gamma-Si3N4 (Fd-3m, #227) | revTPSS | length of lattice vector a: 7.754 angstrom; vs expt.: a = 7.738 Å (γ, spinel)
defect chalcopyrite HgGa2Se4 (I-4, #82) | BLYP | ΔH_f: -0.5 eV/atom
cubic RbCaF3 (Pm-3m, #221) | HSE06+D3 | cell volume per atom: 17 Å³ per atom; vs expt.: volume = 17.56 Å³/atom (diffraction)
CdI2-type MgI2 | HSE06+D3 | cell volume per atom: 32 Å³ per atom; vs expt.: volume = 34.18 Å³/atom (150 K, diffraction)
tetragonal FeTe (P4/nmm) | r2SCAN+D4 (remark: in its own antiferromagnetic order) | total magnetic moment per atom: 0.0 μB per atom
cubic ScAu (Pm-3m, #221) | B3LYP | ΔH_f: -0.9 eV/atom; vs expt.: formation enthalpy = -152 kJ/mol
orthorhombic La3LuSe6 (Pnnm, #58) | DFT-LDA | cell volume per atom: 26 Å³ per atom; vs expt.: volume = 26.68 Å³/atom (193 K, diffraction)
auricupride (Cu3Au) | optB86b-vdW | stiffness matrix element C33: 191 GPa | stiffness matrix element C44: 69.9 GPa | stiffness matrix element C66: 69.9 GPa; vs expt.: C44 = 66.3 GPa (fcc, single crystal, ordered)
L12 ZrRh3 | OFR2 | bulk modulus: 235 GPa
A15 Nb3Au | vdW-DF3-opt2 | length of lattice vector a: 5.202 angstrom; vs expt.: a = 5.208 Å (diffraction)
cubic LaV2Al20 (Fd-3m, #227) | vdW-DF3-opt2 | longitudinal velocity of sound: 7.11 km/s | shear sound velocity: 4.23 km/s | Debye temperature: 545 K; vs expt.: Debye temperature = 525 K (CeCr2Al20-type cubic, ceramic, calorimetric, heat capacity)
orthorhombic BiSeI (Pnma, #62) | r2SCAN+D3 | cell volume per atom: 33 Å³ per atom; vs expt.: volume = 32.34 Å³/atom (293 K, diffraction)
tetragonal Pb2MnO4 (P-42_1c, #114) | GGA-PBEsol | ΔH_f: -1.4 eV/atom
monoclinic KAsSe2 (Cc, #9), lattice parameters and atomic positions from r2SCAN+rVV10 | G0W0 from PBE | calculated band gap: 2.6 eV
cubic Pt (Fm-3m, #225) | BLYP | bulk modulus: 199 GPa; vs expt.: bulk modulus = 277 GPa (equation of state from compression to 100 GPa)
C15 HfMo2 | BEEF-vdW | ΔH_f: -0.2 eV/atom; vs expt.: formation enthalpy = -19.2 kJ/mol (powder, high-temperature direct synthesis calorimetry)